Simulation summary

Cd2KF5 (Immm, #71) / r2SCAN / conduction-band effective mass 0.49 m_e
NiZrSi (P63mc, #186), (11-20)-oriented surface, 6.0 Å film / SevenNet-l3i5 (machine-learned potential) (remark: doubtful: the cells may differ in a second way, such as a distortion that only some of them made, so their differences needn't come from the stated change) / surface energy γ 1.77 J/m²
SnSc2MgN4 (Pmm2, #25), hafnium at the scandium position (Hf_Sc) (site 1 of 2), 1 in 8 / LDA / theoretical largest eigenvalue gap in the neighborhood of the Fermi level 0.546 eV / theoretical electronic gap between occupied and empty levels 0.000 eV
AlN (P42/mnm) / HSE06 / volume 10.8 A^3/atom; vs measured: AlN (P63mc): volume = 10.43 Å³/atom (diffraction)
Al2Ga2B3P7 (Cm, #8), neutral phosphorus antisite on the boron site (P_B) (site 3 of 3), 42-atom cell, from the pure elements / PET-OMat-S (machine-learned potential) / energy of formation 0.93 eV
ZnPd4Ba2As3 (P-4m2, #115), neutral arsenic antisite on the palladium site (As_Pd) (site 1 of 3), 30-atom cell / r2SCAN / mean outward relaxation of the nearest neighbours around the defect 0.165 Å / maximum atomic displacement in the host lattice 0.172 Å
Cu2MgSiS4 (I-42m, #121) / MS1 / hole eff. mass (directional harmonic avg.) 0.787 m_e
PdMgO3 (R-3, #148) / HSE06 / theoretical bandgap energy 3.39 eV